Experimentally, HgIn (R-3m) has a volume of 24.12 Å³/atom (diffraction).
Task: estimate the r2SCAN+rVV10 result for HgIn (P-3m1, No. 164).
Answer: volume 25.3 Å³/atom

Q: What does r2SCAN+rVV10 give for Li2GeBr4 (Pnma)?
A: The volume is 25.7 Å³/atom.

Q: What does optB86b-vdW give for Li2PdPt (R-3m, No. 166)?
A: The volume is 13.7 Å³/atom.

Q: What does r²SCAN give for MoTc2Ge (P42/mmc, No. 131)?
A: The volume is 14.5 Å³/atom.

Task: estimate the r²SCAN result for Ti2BeGe2 (P4/mbm, No. 127).
Answer: volume 14.8 Å³/atom

Q: What does r2SCAN+rVV10 give for Hf2CoIrBi2 (I-42d)?
A: The volume is 20.6 Å³/atom.

Measurements on PbTeO3 (C2/c) find a volume of 17.46 Å³/atom (295 K, diffraction).
Q: What does r²SCAN give for PbTeO3 (lead(II) tellurite) (R3c, No. 161)?
A: The volume is 17.9 Å³/atom.

In experiments on CaMgSi (Pnma), the volume is 22.68 Å³/atom (100 K, diffraction).
Q: What does r2SCAN+rVV10 give for CaMgSi (calcium magnesium silicide) (F-43m, No. 216)?
A: The volume is 25.3 Å³/atom.